Crystal; Symmetry; Method; Volume [Å³/atom]; measured
CaTlBr₃; P2₁/m; r2SCAN+rVV10; 34; -
Y₃C; Immm; HSEsol; 25; -
RhAsTe; P2₁3; r²SCAN; 20; -
MgCd₃Te₂Se₂; Cmm2; GGA-PBEsol; 31; -
Ge3C; Imm2; GFN1-xTB (tight binding); 18; -
MgLiCuSiSTe₃; P1; BEEF-vdW; 27; -
TiNb₂TaCo₄Si₄; Pmm2; HSE; 13; -
NbCrW₂Os₁₂; P3m1; SG4; 14; -
NbSn₂; Fddd; HSE; 22; volume 22.19 Å³/atom (diffraction)
Ba₆Au₃Sb₂As; Immm; optB88-vdW; 35; -
Mg₄Au₃Ge; C2/m; GGA-PBEsol; 18; -
Ni₃Ge₄; C2/m; GGA-PBEsol; 14; -